- cubic CoFe (Pm-3m), under uniaxial strain of +2% in the [111] direction: MACE-MPA-0 (machine-learned potential) strain energy Es 4.940 meV atom⁻¹, axial stress under uniaxial loading (tensile positive) 6.681 GPa
- Mn3NPd antiperovskite: PBEsol (remark: not the ground state) D(E) averaged from about 0.2 eV below to about 0.2 eV above EF 0.853 states/eV per atom, spin polarization near the Fermi level 7.33 %, highest spin magnetic moment among all atomic sites 2.783 Bohr magnetons, Hill shear modulus 74.63 GPa, E_Hill 194.2 GPa, C11 254.7 GPa
- rhombohedral C2NbSi (R3m), shear strain of +1.8% between the [11-20] and [1-100] directions: SevenNet-l3i5 (machine-learned potential) strain energy Es 1.139 meV atom⁻¹, shear component of the stress tensor 1.635 GPa
- orthorhombic CN4Ta2Zr3 (Amm2): revPBE (remark: doubtful: it includes the strain energy of another functional's geometry) E_form -0.91 eV atom⁻¹
- Au2GeS3 (Fdd2): PET-OMat-S (machine-learned potential) atomic volume 23.4 Å^3/atom
- monoclinic HfO8Ti3 (P2), +1.5% isotropic strain within the (001) plane: PBEsol calculated band gap 2.62 eV
- orthorhombic Mo2ReS8Ti (Imm2), under uniaxial strain of -0.5% in the [100] direction: vdW-DF-C09 D(E) averaged from about 0.4 eV below to about 0.4 eV above EF 0.188 states/eV per atom, strain energy Es 0.294 meV atom⁻¹, axial stress under uniaxial loading (tensile positive) -1.055 GPa
- GeSe2Sn, free-standing 2D crystal, uniaxially strained by +2% along a shortest lattice vector: HSE06 calculated band gap 1.62 eV
- zinc-blende niobium nitride (F-43m): PET-OMat-S (machine-learned potential) atomic volume 13.7 Å^3/atom [experimental value: NbN (Fm-3m): volume = 10.52 Å³/atom (diffraction)]
- CsAg3O2 (P-3m1): HSE06 calculated band gap 2.54 eV
- trigonal BiMn2SbSr (P3m1): optB88-vdW highest spin magnetic moment among all atomic sites 3.617 Bohr magnetons
- tetragonal HZO (HfZrO4) (I-4m2): LDA atomic volume 13.7 Å^3/atom
- monoclinic O4TiV (P2_1/m), under uniaxial strain of -2% in the [010] direction: PBEsol magnetization M 0.17 μB/atom
- MnFeCo2 (P4mm), +0.5% uniaxial strain along [100]: PBEsol (remark: doubtful) atomic volume 10.3 Å^3/atom
- trigonal Mo4STe7 (P3m1), -1.2% isotropic strain within the (0001) plane: rev-vdW-DF2 atomic volume 23.9 Å^3/atom
- rhombohedral BiGeS4Sb (R3m): rVV10 atomic volume 24.8 Å^3/atom
- monoclinic N3Sc2Y (C2/m): PBEsol avg. NN distance at the Y site (6 neighbors) 2.344 Å
- baddeleyite-type NOTa, under uniaxial strain of -3.6% in the [001] direction: r2SCAN strain energy Es 18.60 meV atom⁻¹, axial stress under uniaxial loading (tensile positive) -14.90 GPa
- tetragonal AuCaNiP2 (I-4m2): PBEsol atomic volume 16.1 Å^3/atom
- perovskite potassium nickel trifluoride, +0.75% isotropic strain within the (001) plane: PBEsol+U (remark: not the ground state) calculated band gap 3.31 eV [experimental value: unstrained KNiF3 (cubic perovskite, Pm-3m): band gap = 6.2 eV (approximate value)]
- tetragonal PtRu (P4/mmm): PBE lowest optical-branch frequency at the BZ center (negative for an imaginary mode) 153.7 cm⁻¹
- hexagonal Ag4In (P-6m2), biaxially strained by +3.6% in the (0001) plane, cell otherwise fixed: r2SCAN D(E) averaged from about 0.2 eV below to about 0.2 eV above EF 0.253 states/eV per atom
- rhombohedral KTO (KTaO3) (R-3): r2SCAN mh* (harmonic average over directions) 2.318 m_0
- Ge3Si13 (Cm), -1.6% biaxial strain in the (001) plane: PBE mh* (harmonic average over directions) 0.198 m_0, strain energy Es 6.113 meV atom⁻¹, mean in-plane stress σ∥ (positive = tensile) -2.945 GPa